{"formula": "S1 Te1 Zn2", "sg": "P3m1", "case": "(112̄0) surface plane, film 6.1 angstroms in thickness", "xc": "HSE06@PBE", "electron affinity [eV]": 3.20}
{"formula": "S1 Se5 Zn6", "sg": "P1", "case": "As_Se (site 2 of 5), on 1 of 10 sublattice sites", "xc": "GGA-PBEsol", "lattice constant a [Å]": 3.888, "b-axis length [Å]": 6.510, "c [Å]": 10.47, "mean dopant-site bond length (CN = 4) [Å]": 2.390, "relative change in mean atomic volume [%]": -0.373}
{"formula": "NaBiTe2", "sg": "R3m", "case": "(11-20) surface, 10.5 Å film", "xc": "r²SCAN", "remark": "doubtful: it includes the strain energy of another functional's geometry", "surface energy [J m-2]": 0.06}
{"formula": "skippenite (Bi₂Se₂Te)", "case": "2D form, 2-layer slab", "xc": "LDA (VWN)", "calculated band gap [eV]": 0.61, "measured": "bulk Bi2Se2Te (alloy, R-3m): band gap 0.25 eV (ARPES at 10-80 K)"}
{"formula": "Ba2 Ge2 O7 Zn1", "sg": "P4̄2₁m", "case": "Sb_Ge, on 1 of 4 sublattice sites", "xc": "r²SCAN", "ΔE_sub [eV]": 2.55}
{"formula": "zinc-blende CdSe", "case": "(110) surface plane, film 8.6 angstroms in thickness", "xc": "PBE+D3(BJ)", "ionisation energy [eV]": 5.66, "measured": "CdSe (phase not stated): ionisation energy 6.62 eV (single crystal, (110) face, 1x1 surface)"}
{"formula": "WGeSi", "sg": "I4mm", "case": "neutral Ge-on-W antisite, 27-atom cell, from the pure elements", "xc": "LDA", "remark": "doubtful: it includes the strain energy of another functional's geometry", "energy of formation [eV]": 3.96}
{"formula": "Na5LiC6", "sg": "Imm2", "case": "(010) surface, 6.1 Å film", "xc": "r²SCAN", "surface energy [J m-2]": 0.46}
{"formula": "C6 Si1 Sn5", "sg": "P31m", "case": "N_C (site 3 of 3), on 1 of 18 sublattice sites", "xc": "GGA-PBEsol", "ΔE_sub [eV]": -0.37}
{"formula": "Bi1 Li3", "sg": "P6₃/mmc", "case": "(0001) surface plane, film 4.3 angstroms in thickness", "xc": "PBE+D3(BJ)", "ionisation energy [eV]": 2.68, "measured": "Bi1 Li3 (Fm-3m): ionisation energy 3.6 eV (photoemissive threshold)"}
{"formula": "TiCoSi", "sg": "Pnma", "case": "(100) surface, 12.1 Å film", "xc": "GGA-PBE", "remark": "doubtful: it includes the strain energy of another functional's geometry", "surface energy [J m-2]": 2.70}
{"formula": "Ba2 Si6 Sr1", "sg": "P1̄", "case": "Rb_Ba, on 1 of 8 sublattice sites", "xc": "GGA-PBEsol", "ΔE_sub [eV]": 1.73}
{"formula": "orthorhombic CsPbBr₃", "case": "(010) surface plane, film 4.5 angstroms in thickness", "xc": "GGA-PBEsol", "ionisation energy [eV]": 6.34, "measured": "CsPbBr3 (orthorhombic perovskite, Pnma): ionisation energy 5.61 eV (film, UPS)"}
{"formula": "Ge2 Pt3 Si1 Ti3", "sg": "P3m1", "xc": "GGA-PBE", "incompressibility [GPa]": 156}
{"formula": "Bi1 Cu1 O1 Te1", "sg": "P4/nmm", "case": "(100) surface plane, film 4.0 angstroms in thickness", "xc": "r2SCAN+rVV10", "remark": "doubtful: it includes the strain energy of another functional's geometry", "surface energy [J m-2]": 0.52}
{"formula": "Pt1 Te1", "sg": "R3̄m", "case": "(112̄0) surface plane, film 7.9 angstroms in thickness", "xc": "GGA-PBE", "workfunction [eV]": 4.79}
{"formula": "CsKAgScCl6", "sg": "F-43m", "case": "Mg substituting for Ag, 1 in 4", "xc": "r²SCAN", "calculated largest gap near EF [eV]": 3.462, "calculated HOMO-LUMO gap [eV]": 0.000}
{"formula": "Cu1 Ir1 Ni1 Ru1", "sg": "Pmm2", "case": "(110) surface plane, film 6.5 angstroms in thickness", "xc": "GGA-PBE", "nearest-neighbor distance averaged over all atoms [Å]": 2.548, "slab thickness d between the centres of the outermost atoms [Å]": 4.462, "shortest interatomic distance [Å]": 2.526}
{"formula": "Mg1 O6 Zn5", "sg": "P31m", "xc": "MACE-MPA-0+D3(BJ) (machine-learned potential)", "c44 [GPa]": 35.15}
{"formula": "Cd2Hg2S3Se", "sg": "R3m", "case": "neutral Se-on-S antisite (site 2 of 3), 32-atom cell", "xc": "GGA-PBE", "mean outward NN displacement Δr around the defect [Å]": 0.077, "maximum atomic displacement in the host lattice [Å]": 0.084}
{"formula": "Al1 As3 Ga3 P1", "sg": "Cm", "case": "(010) surface plane, film 4.0 angstroms in thickness", "xc": "HSE06@PBE", "calculated band gap [eV]": 2.44}
{"formula": "Ge4 Se1 Sn1 Te4", "sg": "Cm", "case": "Bi_Te (site 1 of 4), on 1 of 12 sublattice sites", "xc": "GGA-PBEsol", "lattice constant a [Å]": 7.147, "b-axis length [Å]": 4.175, "mean dopant-site bond length (CN = 6) [Å]": 2.933, "relative change in mean atomic volume [%]": -0.675}
{"formula": "Li3Ga2", "sg": "R-3m", "xc": "GGA-PBEsol", "mean density of states in a window of roughly ±0.4 eV centred on EF [states/eV per atom]": 0.179}
{"formula": "Ga1 In2 N4 Sc1", "sg": "P3m1", "case": "neutral V_Sc, 32 atoms/cell", "xc": "GGA-PBEsol", "remark": "doubtful: the moment doesn't fit the electron count, so bands are partly filled on this k-mesh", "net spin magnetisation per cell [μ_B]": 1.901, "max. atomic spin moment ms [μ_B]": 0.374}
{"formula": "Ag6 In1 Sn1", "sg": "P4/mmm", "case": "neutral V_Ag (site 1 of 2), 32-atom supercell, referenced to the pure elements", "xc": "r2SCAN+D3(BJ)", "remark": "doubtful: it includes the strain energy of another functional's geometry", "energy of formation [eV]": 0.73}
{"formula": "L12 Cu₃Pt", "case": "neutral V_Cu, copper-rich, 32 atoms/cell", "xc": "SevenNet-0 (machine-learned potential)", "energy of formation [eV]": 1.04}
{"formula": "In2TeSe", "sg": "P3m1", "case": "sheet, 3 layers", "xc": "PBEsol+D3", "remark": "doubtful", "electron affinity [eV]": 4.82}
{"formula": "Nb", "sg": "Im3̄m", "case": "(001) surface plane, film 14.7 angstroms in thickness", "xc": "r2SCAN+SOC", "surface energy [J m-2]": 2.44, "measured": "Nb (Im-3m): mean surface energy 2.21 J/m² (at melting point, in vacuum, zero creep)"}
{"formula": "TaTe4", "sg": "P4/mcc", "xc": "LDA", "remark": "doubtful: it includes the strain energy of another functional's geometry", "ΔEf [eV atom⁻¹]": -0.19}
{"formula": "4H-SiC", "sg": "P6₃mc", "case": "(101̄0) surface plane, slab thickness 8.0 Å, H-passivated", "xc": "PBE0@PBE", "electron affinity [eV]": 1.58}
{"formula": "Mo1 Te4 W1", "sg": "Pmmn", "xc": "SevenNet-l3i5 (machine-learned potential)", "remark": "doubtful: it includes the strain energy of another functional's geometry", "ΔEf [eV atom⁻¹]": -0.20}
{"formula": "C2 Hf1 Zr1", "sg": "R3̄m", "case": "(112̄0) surface plane, film 9.9 angstroms in thickness", "xc": "GGA-PBE", "surface energy [J m-2]": 3.40}